(C12H8Cl)Cl (P-1, #2) was studied in r2SCAN+D4, where its net magnetic moment μ equals 0.0 Bohr magnetons per atom.
Within DFT-PBE, Y6WO12 (yttrium tungsten oxide) (R-3, #148) is found to have a V/N of 14 Å^3/atom. Experiment gives it a volume of 13.45 Å³/atom (diffraction).
Fe2AlSi2 (iron aluminum silicide) (Pcca, #54) was studied in DFT (r2SCAN), where its largest atom-resolved magnetic moment equals 1.38 μ_B, its magnetisation μ0M equals 0.00 T and its Fermi-level spin polarization magnitude equals 0.0 %.
Zr2Sc3NaK2O10 (Cm, #8) was studied in r2SCAN+rVV10, where its shear modulus G equals 36 GPa and its elastic modulus (E) equals 93 GPa.
NaBiHgF6 (sodium bismuth mercury fluoride) (P3, #143) was studied in DFT (r2SCAN), where its shear modulus G equals 31.3 GPa and its elastic modulus (E) equals 84 GPa.
Within DFT (r2SCAN), Ni3In2Se2 (R-3m) is found to have a net magnetic moment μ of 0.0 Bohr magnetons per atom.
Within hybrid DFT (HSE06), Ba2MgBiSb (barium magnesium bismuth antimonide) (Cmc2_1, #36) is found to have a calculated direct gap Eg^dir of 1.20 eV, a mass density of 5.29 g/cm3 and an energy above the lowest-energy combination of other phases of -1 meV/atom.
ThSiO4 (I41/amd) was studied in r2SCAN0, where its net magnetic moment μ equals 0.0 Bohr magnetons per atom.
Within DFT-PBE, intermetallic Mg11Bi8 (P-3m1, #164) is found to have a V/N of 30 Å^3/atom.
Within the RPA on two polymorphs (on PBEsol's orbitals), BeAl2S4 (beryllium aluminum sulfide) (Fd-3m, #227) is found to have a RPA total-energy difference with respect to the other phase (positive if this one is higher) of 12 meV/atom.
Li2AlMoO4 (Pc) was studied in r2SCAN+U, where its mass density equals 4.61 g/cm3.
MgV2Te3 (magnesium vanadium telluride) (Cmc2_1, #36) was studied in r2SCAN+rVV10, where its largest atom-resolved magnetic moment equals 2.59 μ_B, its magnetisation μ0M equals 0.00 T and its energy advantage of parallel spin alignment over the best alternative arrangement equals -66 meV per magnetic atom.
Ca2ZnWO6 (calcium zinc tungsten oxide) (R3, #146) was studied in hybrid DFT (HSE06), where its calculated direct gap Eg^dir equals 4.95 eV, its mass density equals 5.90 g/cm3 and its energy above the lowest-energy combination of other phases equals 56 meV/atom.
intermetallic Pd3Bi (Pmmn, #59) was studied in DFT (r2SCAN), where its E_form equals -0.2 eV per atom.
Within DFT (r2SCAN), CsAg2F7 (cesium silver fluoride) (Cmce, #64) is found to have a first-step weight loss due to F2 release of 2.0 %.
KTlSe2 (potassium thallium selenide) (R-3m, #166) was studied in DFT (r2SCAN), where its E_form equals -0.7 eV per atom.
Within DFT (r2SCAN), SrCaTi2N4 (strontium calcium titanium nitride) (P4/nmm, #129) is found to have a V/N of 14 Å^3/atom.
Within DFT (r2SCAN), HfGe2O6 (P4_2/mnm, #136) is found to have a net magnetic moment μ of 0.0 Bohr magnetons per atom.
Within r2SCAN+rVV10, K2Na2WO5 (C2/m) is found to have a V/N of 16 Å^3/atom.
Within DFT (r2SCAN), PdF4 (I41/a) is found to have an E_form of -1.3 eV per atom.
Within DFT (r2SCAN), NiMnO5As (C2/c, #15) is found to have a largest atom-resolved magnetic moment of 3.33 μ_B, a magnetisation μ0M of 0.25 T and an energy advantage of parallel spin alignment over the best alternative arrangement of -18 meV per magnetic atom.
intermetallic FrLiMg2Bi2 (P-3m1, #164) was studied in hybrid DFT (HSE06), where its calculated bandgap equals 0.9 eV.
RhAs (rhodium monoarsenide) (F-43m, #216) was studied in r2SCAN+rVV10, where its V/N equals 20 Å^3/atom. Experimentally, RhAs (Pnma) has a volume of 15.09 Å³/atom (diffraction).
Sr2CrUO6 (strontium chromium uranium oxide) (P2_1/c, #14) was studied in DFT (r2SCAN), where its V/N equals 13 Å^3/atom.
Within DFT (r2SCAN), Hg7Te3 (Cmc21) (no spin) is found to have a mass density of 8.93 g/cm3, a cohesive energy of 1.10 eV per atom and a DOS(EF) of 0.011 per eV per atom.
Within DFT-PBE, cubic KBH4 (F-43m) is found to have an E_form of -0.4 eV per atom. Experimentally, it has a formation enthalpy of -227 kJ/mol, or -0.392 eV/atom (cubic, 298 K).
Within hybrid DFT (HSE06), BeInAlTe4 (I-4) is found to have a calculated bandgap of 1.7 eV.
K2AlF5 (potassium pentafluoroaluminate) (P4/mmm, #123) was studied in DFT (r2SCAN), where its mass density equals 2.59 g/cm3 and its cohesive energy equals 4.73 eV per atom. In the lab, K2AlF5 (K2AlF5-3, orthorhombic Pbcn) shows a density of 2.97 g/cm³ (single crystal, 293 K, X-ray density, single-crystal X-ray diffraction).
Within DFT (r2SCAN), intermetallic SrPt (Pm-3m, #221) is found to have a V/N of 24 Å^3/atom.
CaCoGe (calcium cobalt germanide) (Pnma, #62) was studied in DFT (r2SCAN), where its largest atom-resolved magnetic moment equals 1.67 μ_B, its magnetisation μ0M equals 0.00 T, its Fermi-level spin polarization magnitude equals 0.0 % and its energy advantage of parallel spin alignment over the best alternative arrangement equals -82.6 meV per magnetic atom.
CsC2N3 (cesium dicyanamide) (R3, #146) was studied in DFT (r2SCAN), where its shear modulus G equals 31 GPa and its elastic modulus (E) equals 77 GPa.
Within PBEsol+DMFT at 600 K with a fixed double counting, paramagnetic, Ca2ThMn4Si4 (I4/mmm) (double counting: fixed, kelvin: 600) is found to have a band gap of the paramagnetic state from DMFT of 0.0 eV, a largest PM-state long-lived site magnetic moment along one axis calculated with DMFT of 2.9 μ_B and a maximum DMFT instantaneous local moment √⟨m_z²⟩ of 3.24 μ_B.